Calculated properties

Task: estimate the DFT (r2SCAN) result for NaGaP (space group C2/m).
Answer: calculated band gap 0.8 eV

Q: What does r2SCAN+rVV10 give for CsGe3As3 (space group Pnma)?
A: The calculated least direct gap is 1.11 eV.

Task: estimate the DFT (r2SCAN) result for Nb3N2 (130) (space group Immm).
Answer: surface energy 1.6 J/m2

Q: What does r2SCAN+rVV10 give for Ca3UAs4 (100) (space group I4/mmm)?
A: The surface energy is 0.7 J/m2.

Q: What does DFT (r2SCAN) give for La3CoCu (110) (space group P-1) (no spin)?
A: The surface energy is 0.8 J/m2.

In the lab, ZnS (F-43m) shows a formation enthalpy of -202.9 kJ/mol (sphalerite, 298 K) and a cohesive energy of 3.17 eV per atom (sphalerite).
Q: What does the RPA on formation and cohesion (on r2SCAN's orbitals) give for zinc-blende ZnS (space group F-43m)?
A: The formation energy by the RPA is -1.03 eV per atom and the cohesive energy by the RPA is 2.95 eV per atom.

Task: estimate the hybrid DFT (HSE06) result for perovskite LaErO3 (remark: 4f levels left out).
Answer: calculated least direct gap 6.41 eV

Task: estimate the DFT (r2SCAN) result for Sc2Ni6B (space group Fm-3m).
Answer: density 7.10 g/cm³, energy above competing phases -14 meV/atom, cohesive energy 5.15 eV/atom and states at Fermi level 0.52 per eV per atom

Task: estimate the r2SCAN+rVV10 result for the (001) surface of LiOH (space group P4/nmm).
Answer: surface energy 0.2 J/m2

Q: What does r2SCAN+rVV10 give for Al11O15N (1-10) (space group P1) (remark: may be polar)?
A: The surface energy is 1.8 J/m2.

Task: estimate the DFT (r2SCAN) result for Ca5Y3Se8 (space group R-3m).
Answer: net moment 0.0 μB/atom

Q: What does DFT (r2SCAN) give for cation-ordered wurtzite Zn3WN4 (230)?
A: The surface energy is 1.1 J/m2.

Q: What does DFT (r2SCAN) give for CuIn3P2S2 (space group P-4m2)?
A: The shear modulus is 30 GPa and the Young's modulus is 78 GPa.

Task: estimate the DFT (r2SCAN) result for Ba2TeCl2 (space group Pnma).
Answer: density 4.28 g/cm³ and cohesive energy 4.26 eV/atom

Task: estimate the DFT (r2SCAN) result for MnZnSb (space group P2_1/m).
Answer: largest atomic moment 3.66 μB, magnetisation 0.00 T, size of the spin polarisation at Fermi level 0.00 % and lead of parallel spins over the best other order -20 meV per magnetic atom

Q: What does DFT (r2SCAN) give for the (001) surface of La3Ta2N6 (space group I4/mmm)?
A: The work function is 1.8 eV.

Q: What does diffusion Monte Carlo on cohesion (with LDA's fixed nodes) give for dicalcium silicate (Ca2SiO4) (space group P-3m1)?
A: The cohesive energy by diffusion Monte Carlo is 6.07 eV per atom.

Q: What does DFT (r2SCAN) give for Be4Te3Se (space group P-4m2)?
A: The calculated band gap is 2.3 eV.

Q: What does r2SCAN+rVV10 give for CaSc2Te4 (111) (space group P2/m)?
A: The ionization energy is 5.1 eV.

Q: What does a photovoltaic cell's simulation (drift-diffusion, with HSE06's gap and AMSET on r2SCAN's bands) give for cadmium diarsenide (CdAs2) (space group I4_122)?
A: The cell efficiency under the lamp is 1.44 %, the fill factor under the lamp is 38 %, the short-circuit current per watt under the lamp is 391 mA/W and the open-circuit voltage under the lamp is 0.10 V.

Measurements on BaZn2As2 (tetragonal ThCr2Si2-type (beta), I4/mmm) find a band gap of 0.23 eV (ceramic, four-probe dc conductivity).
Task: estimate the hybrid DFT (HSE06) result for α-BaZn2As2 (space group Pnma).
Answer: calculated band gap 0.8 eV

Task: estimate the DFT (r2SCAN) result for ZnTi3N2 (space group P63/mmc).
Answer: shear modulus 117 GPa and Young's modulus 287 GPa

Task: estimate the DFT (r2SCAN) result for EuAgF4 (101) (space group I4_1/amd).
Answer: surface energy 0.5 J/m2

Q: What does hybrid DFT (HSE06) give for NaBaBi (space group P-62m)?
A: The calculated band gap is 0.8 eV.

Task: estimate the DFT (r2SCAN) result for Pt2In3 (space group P-3m1).
Answer: density 12.13 g/cm³, energy above competing phases 14 meV/atom, cohesive energy 4.31 eV/atom and states at Fermi level 0.20 per eV per atom

Q: What does DFT (r2SCAN) give for cubic aluminum arsenide (311) (remark: may be polar)?
A: The surface energy is 1.1 J/m2.

Q: What does r2SCAN+rVV10 give for the (010) surface of CsLiSO3·2H2O (space group Cm)?
A: The surface energy is 0.5 J/m2.

Task: estimate the r2SCAN+rVV10 result for Nb3Se2 (space group I4/mmm).
Answer: volume 20 Å³/atom

Q: What does DFT (r2SCAN) give for the (100) surface of SiTeS (space group P21/c)?
A: The ionization energy is 5.9 eV.

Task: estimate the PBEsol+DMFT at 600 K with a fixed double counting, paramagnetic result for ZrFe6Ge6 (space group P6/mmm).
Answer: paramagnet's gap by DMFT 0.0 eV, mass enhancement by DMFT 2.81, electronic heat capacity coefficient γ by DMFT, per formula unit 224.2 mJ/(mol K²), largest instantaneous local moment along one axis by DMFT 2.04 μB and paramagnet's largest lasting local moment along one axis by DMFT 1.20 μB

Q: What does r2SCAN+rVV10 give for Hg2CdTeS2 (310) (space group Cmc2_1) (remark: perhaps lowered by a distortion)?
A: The surface energy is 0.3 J/m2.

Q: What does hybrid DFT (HSE06) give for BaSr4O5 (space group R-3m)?
A: The calculated band gap is 4.2 eV.